DFT results

HSEsol gives In2Si2O7 [C2/m] a theoretical band gap of 4.6 eV.

PBE gives the (010) surface of In2AlP2Sb [Imm2] (8.6 Å film) an electron affinity of 4.0 eV.

PBEsol gives the point defect Cl_{O} (next to 3 Mg and 2 Zn) in ordered Mg0.5Zn0.5O [P-6m2] (1/16 substitution) a substitution energy of 4.3 eV.

PBE+D3(BJ) predicts that the (111) surface of AuIn2 [Fm-3m] (7.5 Å film) has a theoretical band gap of 0.0 eV. When bulk AuIn2 (Fm-3m) is measured, the band gap is 0 eV (a metal, no gap).

PBEsol+D3(BJ) gives the point defect V_{F}⁰ in rutile MgF2 [P42/mnm] (24-site supercell, μ_Mg at the Mg-rich limit) (remark: doubtful: it includes the strain energy of another functional's geometry) a formation energy of 1.6 eV.

PBEsol+D3(BJ) predicts that the (11-20) facet of AuCu [P-6m2] (thickness t = 4.3 Å) has a work function of 4.7 eV.

PBE+D3(BJ) predicts that a free-standing 2D crystal of Td-WTe2 (thickness of 3 layers) has a theoretical band gap of 0.0 eV. As measured, WTe2 (1T' monolayer, Pmn21) has a band gap of 0.06 eV (monolayer, film, ARPES).

r2SCAN predicts that the (0 1 0) facet of Ag2CuAl [Cm] (thickness t = 4.4 Å) has a surface energy of 1.4 J/m2.

PET-OMat-S (machine-learned potential) gives ordered CdTe0.5Se0.5 [P4/mmm] an energy of mixing from CdTe and CdSe in the Fm-3m structure of 32.82 meV/atom.

r2SCAN+D3(BJ) predicts that the point defect P_{S} (site 2 of 5) in ordered Mg0.2Cd0.4Zn0.4S [R3m] (1/20 substitution) has a net spin moment of the cell of 0.932 μB and a largest spin moment on one atom of 0.301 μB.

r2SCAN gives Sc2AlIn3N6 [Cm] (remark: doubtful) a hole mass (harmonic mean over directions) of 1.007 m_e.

r2SCAN gives the point defect Ge_{Zn}⁰ in chalcopyrite ZnGeP2 [I-42d] (pure-element reservoirs, 32-atom supercell) (remark: doubtful) a formation energy of 2.6 eV.

LAK predicts that the (0 1 0) facet of Mg2SnO4 [Pbam] (thickness t = 14.7 Å) has an ionization energy of 7.2 eV.

PBE predicts that Bi substituting for Sb in LaSbTe [P4/nmm] (1 in 8) has a substitution energy of 0.2 eV.

r2SCAN gives ordered Cd0.8Hg0.2Te0.4Se0.6 [Cm] a density of 6.029 g/cm³, a mean distance to the nearest neighbour of 2.698 Å, a lattice constant a of 23.20 Å, a lattice constant b of 4.475 Å, a lattice constant c of 6.295 Å and a β of the conventional cell of 105.7 °.

PBE predicts that As substituting for Te in a sheet of MoTe2 (4.17% As) (remark: doubtful) has a work function of 5.0 eV.